Calculated properties

With HSE06, we obtain for BaGeTe2 in R-3m (remark: doubtful: it includes the strain energy of another functional's geometry) an energy of formation of -0.91 eV/atom.

Calculations on hafnium tin platinum sulfide (Hf2SnPtS8) in P3m1 with r²SCAN+rVV10 yield a hole mass (harmonic mean over directions) of 1.919 m_e.

With WC, we obtain for CaZnSi3 in I4mm a volume of 18.2 Å³/atom.

Calculations on Ga2Zn in C2/m with HISS+SOC yield a density of states within about 0.2 eV of the Fermi level of 0.287 states/eV per atom.

With PET-MAD-S 1.6 (machine-learned potential), we obtain for Cd3SeTe5Zn3 in P3m1 (at 1.5 GPa) a lowest optical phonon at the zone centre (negative if imaginary) of 19.59 cm⁻¹.

With GGA-PBEsol, we obtain for Ti2Li intermetallic in I4/mmm a volume of 17.7 Å³/atom.

With r²SCAN, we obtain for La2ZnAl3 intermetallic in R-3m a volume of 21.9 Å³/atom.

Calculations on MgAgZn2 intermetallic in P4/mmm (on the lattice of MgPdZn2) with r²SCAN yield a mean distance to the nearest neighbour of 2.712 Å and a mean distance from the Ag site to its 12 nearest neighbours of 2.766 Å.

With PET-OMat-S (machine-learned potential), we obtain for lithium niobium oxide (LiNbO2) in P6_3/mmc (+0.8% biaxial strain in the (11-20) plane) an energy relative to the unstrained cell of 1.089 meV/atom and a mean in-plane stress, positive in tension of 2.161 GPa.

With r²SCAN, we obtain for AuCu2S4Sb in I-42m an energy of formation of -0.20 eV/atom.

Calculations on FeNiCu2 intermetallic in I-4m2 with r²SCAN yield a density of states within about 0.2 eV of the Fermi level of 0.639 states/eV per atom, a mean Fermi velocity of 3.280 10⁵ m/s, a spin polarisation near the Fermi level of -56.36 % and a largest spin moment on one atom of 3.209 μB.

Calculations on molybdenum cobalt phosphide (MoCoP) in P-62m with GGA-PBEsol yield an elastic constant C33 of 430.9 GPa, an elastic constant C44 of 151.5 GPa, a Poisson's ratio (Hill average) of 0.283, a longitudinal speed of sound in a polycrystal of 7.347 km/s, a transverse speed of sound in a polycrystal of 4.043 km/s and an elastic Debye temperature of 589.0 K.

Calculations on MnCoPtAl in F-43m with MACE-MPA-0 (machine-learned potential) yield a volume of 13.4 Å³/atom.

Calculations on hafnium palladium silicide (Hf2PdSi2) in Immm with LDA yield a volume of 15.9 Å³/atom.

Calculations on tantalum niobium molybdenum carbide (TaNb3Mo2C3) in P3m1 with rVV10 yield a density of states within about 0.2 eV of the Fermi level of 0.403 states/eV per atom.

Experiment gives unstrained AlNi (Pm-3m) a volume of 11.96 Å³/atom (diffraction). Calculations on β-AlNi (-2% uniaxial strain along [110]) with optB88-vdW yield a volume of 12.0 Å³/atom.